Calculated properties

rhombohedral NaScTi2O6 (R3, rhombohedral) was studied in DFT-r2SCAN, where its formation energy per atom equals -3.27 eV atom⁻¹.
trigonal In5AlP3As3 (P3m1, trigonal) was studied in SCAN (remark: doubtful: it includes the strain energy of another functional's geometry), where its formation energy per atom equals -0.36 eV atom⁻¹.
Within DFT-r2SCAN, SrMgZn2Ge2 (P-3m1) is found to have a formation energy per atom of -0.38 eV atom⁻¹.
rhombohedral CsLaTe2 (R3m, rhombohedral) was studied in DFT-PBEsol, where its formation energy per atom equals -1.45 eV atom⁻¹.
Within DFT-r2SCAN, orthorhombic Al4As3Bi (Amm2, orthorhombic) is found to have a formation energy per atom of -0.42 eV atom⁻¹.
tetragonal beryllium fluoride (I-42d, tetragonal) was studied in LAK (remark: doubtful: it includes the strain energy of another functional's geometry), where its formation energy per atom equals -3.52 eV atom⁻¹. In the lab, BeF2 (P3121) shows a formation enthalpy of -1027 kJ/mol (298 K, Kubaschewski thermochemical tables).
Within GAM, tetragonal HfTi2Zn (P4/mmm, tetragonal) is found to have a formation energy per atom of -0.04 eV atom⁻¹.
monoclinic AsP3Te6 (Cm, monoclinic) was studied in mBEEF (remark: doubtful: it includes the strain energy of another functional's geometry), where its formation energy per atom equals 0.18 eV atom⁻¹.
monoclinic ordered GaP0.5Sb0.5 (Cm, monoclinic) was studied in PET-OMAD-S (machine-learned potential), where its formation energy per atom equals -0.22 eV atom⁻¹.
Within SevenNet-0 (machine-learned potential), monoclinic TaMoIr10 (C2/m, monoclinic) is found to have a formation energy per atom of -0.31 eV atom⁻¹.
Within DFT-r2SCAN, 312 MAX phase Ti3C2Ge is found to have a formation energy per atom of -1.00 eV atom⁻¹.
Within LAK, tetragonal MgBeGe2P4 (I-4, tetragonal) (remark: doubtful: it includes the strain energy of another functional's geometry) is found to have a formation energy per atom of -0.33 eV atom⁻¹.
trigonal LaSc2LuO6 (P3m1, trigonal) was studied in r²SCAN+D3(BJ), where its formation energy per atom equals -3.70 eV atom⁻¹.
TiVMoRu (F-43m) was studied in DFT-HSE06 (remark: doubtful: it includes the strain energy of another functional's geometry), where its formation energy per atom equals -0.42 eV atom⁻¹.
tetragonal ordered Sn0.5Si0.5P (I-42d, tetragonal) was studied in DFT (LDA) (remark: doubtful: it includes the strain energy of another functional's geometry), where its formation energy per atom equals 0.03 eV atom⁻¹.
LiNbO3-type ZnGeO3 (R3c) was studied in RPA@r²SCAN, where its formation energy per atom equals -1.77 eV atom⁻¹.
A15 W3Si was studied in AM05, where its formation energy per atom equals -0.16 eV atom⁻¹.
tetragonal BeInAlSe4 (I-4, tetragonal) was studied in r²SCAN+D3(BJ)-ATM (remark: doubtful: it includes the strain energy of another functional's geometry), where its formation energy per atom equals -0.87 eV atom⁻¹.
orthorhombic Rb2AuBr3Cl (Amm2, orthorhombic) was studied in PET-MAD-S 1.6 (machine-learned potential), where its formation energy per atom equals -1.39 eV atom⁻¹.
rhombohedral Lu2Sc3AgSe8 (R3m, rhombohedral) was studied in DFT-HSE06, where its formation energy per atom equals -1.77 eV atom⁻¹.
In2Ga2AsSb3 (P-4m2) was studied in PET-OMAD-S (machine-learned potential), where its formation energy per atom equals -0.12 eV atom⁻¹.
Within DFT-HSE06, Sr2RhGaN (P4/mmm) (remark: doubtful: it includes the strain energy of another functional's geometry) is found to have a formation energy per atom of -0.41 eV atom⁻¹.
Within PET-OMat-S (machine-learned potential), Ca4Au4Bi3As (Imm2) is found to have a formation energy per atom of -0.69 eV atom⁻¹.
Within MS0, BaAg2F8 (I422) is found to have a formation energy per atom of -1.94 eV atom⁻¹.